Sc6RuP2 (space group P-62m) | PBEsol | incompressibility 96 GPa
Li4OI2 (space group I4/mmm), with the lattice vectors of Li4OBr2 | r²SCAN+D3(BJ)-ATM | total (electronic + ionic) dielectric constant 9
Nb2Co5Rh (space group I4/mmm) | PBEsol | polycrystalline longitudinal sound velocity 6.778 km s⁻¹ | aggregate shear-wave velocity V_S 3.837 km s⁻¹ | Debye temperature from elastic constants 554.1 K
PCl3 (space group P6_3), at a pressure of 1 GPa | HSE06+D3 | dilatation ΔV/V -14.58 %
Zn4O3S (space group I-42m), at a pressure of 4 GPa | PBEsol (remark: doubtful) | mean high-frequency relative permittivity 5.764 | n_avg (long-wavelength limit, mean over directions) 2.401
Mg2Pd3Sn (space group C2/m) | HSE12 | density of states N(E) averaged over approximately E_F ± 0.4 eV 0.271 states/eV per atom
ordered HfTe1.5Se0.5 (space group Cm) | r²SCAN+D3(BJ) | calculated E_gap 0.0 eV
ScAs3Se6 (space group R3m) | vdW-DF-cx | ΔH_f -0.5 eV atom⁻¹
ordered W0.75Mo0.25Ta2 (space group Immm), at a pressure of 8 GPa | r2SCAN | cell volume per atom 17 A^3/atom
RuHCl6 (space group C2/m), at 2 GPa | r²SCAN0 | magnetization M 0.0 Bohr magnetons per atom
MgAl2O4 (space group R3m) | PBEsol | frequency of the lowest Γ-point optical mode (negative values denote imaginary frequencies) 221.5 cm⁻¹ | orientation-averaged phonon thermal conductivity at 300 K 25.25 W/(m K) | κ_L perpendicular to c at 300 K 25.11 W/(m K) | c-axis phonon thermal conductivity κ_ph at T = 300 K 25.53 W/(m K) | mean phonon thermal conductivity κ_ph at 300 K, excluding phonon-isotope scattering 25.47 W/(m K) [experiment: MgAl2O4 (spinel, Fd-3m): thermal conductivity = 0.15 W/(cm K) (single crystal, 298 K), thermal conductivity = 14.6 W/(m K) (300 K)]
chalcopyrite-type ZnSiP2 | PBEsol (remark: without LO-TO splitting) | highest Γ-point phonon frequency 483 cm⁻¹ [experiment: highest zone-centre phonon = 494 cm⁻¹ (optical phonon spectroscopy)]
LuSb2O4Cl (space group P4/mmm), biaxially strained by +1.6% in the (100) plane | LC-ωPBE | calculated minimum direct band gap 7.064 eV
B19 WIr, biaxially strained by +0.75% in the (100) plane | HSE06 | frequency of the lowest Γ-point optical mode (negative values denote imaginary frequencies) 74.33 cm⁻¹
Sc3InAl2N6 (space group P-3m1) | r2SCAN | second-order elastic constant C13 97.28 GPa | second-order elastic constant C33 476.0 GPa | second-order elastic constant C44 123.2 GPa | Poisson's ratio ν_H in the Hill approximation 0.245 | polycrystalline longitudinal sound velocity 8.963 km s⁻¹ | aggregate shear-wave velocity V_S 5.205 km s⁻¹
In3GaAs2P2 (space group Pmm2) | HSE06 | cell volume per atom 26 A^3/atom
CsI2 (space group C2/m), biaxially strained by -1% in the (100) plane | PET-OMAD-S (machine-learned potential) | cell volume per atom 51 A^3/atom
SrNiSi2 (space group R-3m) | optB86b-vdW | ΔH_f -0.6 eV atom⁻¹
Ta2Nb3VC3 (space group P3m1) | PET-OMAD-S (machine-learned potential) | second-order elastic constant C44 52.17 GPa | Poisson's ratio ν_H in the Hill approximation 0.331 | polycrystalline longitudinal sound velocity 5.536 km s⁻¹ | aggregate shear-wave velocity V_S 2.784 km s⁻¹ | Debye temperature from elastic constants 393.0 K
Ga3Al2Bi5 (space group I-4m2) | PET-OMAD-S (machine-learned potential) | ΔH_f 0.1 eV atom⁻¹
Cu2In4SbPTe4 (space group C222) | PET-OMat-S (machine-learned potential) | ΔH_f -0.2 eV atom⁻¹
Li3PSe3S (space group Cm) | PET-MAD-S 1.6 (machine-learned potential) | incompressibility 31 GPa
MgHgTe2 (space group Amm2) | MACE-MPA-0 (machine-learned potential) | Debye temperature from elastic constants 134.8 K
PtCuAgZn (space group P4mm) | AM05 | ΔH_f -0.2 eV atom⁻¹